DFT results

With DFT (PBEsol), we obtain for a neutral silicon monovacancy (site 2 of 5) in GeSi₅C₅Sn (space group P3m1, No. 156) (36-atom simulation cell) a density of states within about 0.4 eV of the Fermi energy of 0.191 states/eV per atom.
Calculations on a slab model of the (112̄0) surface of yttrium orthoaluminate (~8 Å thick, indexed on the ordered crystal's axes, outermost O replaced by S) with BLYP yield an electron affinity of 3.93 eV.
With PW91, we obtain for the (100) surface of BiCuSeO (space group P4/nmm) (5.8 Å film) (remark: doubtful: it includes the strain energy of another functional's geometry) a surface formation energy of 0.46 J/m2.
With PBE+D3(BJ), we obtain for In₂Sb₂SeTe₅ (space group P1, No. 1) a volume per atom of 30.1 A^3/atom.
Calculations on CuTa (space group R3̄m, No. 166) with ADP (force field) (remark: doubtful: it relaxed to a cell whose proportions differ from the given one's by over 8%) yield a volume per atom of 16.0 A^3/atom.
Calculations on PdNi (space group R-3m) with DFT (PBE) yield a density of states within about 0.2 eV of the Fermi energy of 1.549 states/eV per atom, a ⟨vF⟩ of 2.926 10⁵ m/s, a spin polarization around the Fermi energy of -79.08 % and a largest local spin magnetic moment μ_spin of 0.815 Bohr magnetons.
Measurements on B (R-3m) find a volume of 7.32 Å³/atom (diffraction). Calculations on alpha-rhombohedral boron with DFT (r2SCAN) yield a volume per atom of 7.2 A^3/atom.
Calculations on Al₂GaSb₃ (space group P3m1, No. 156) with hybrid DFT (HSE06) yield a theoretical min. direct gap of 1.278 eV.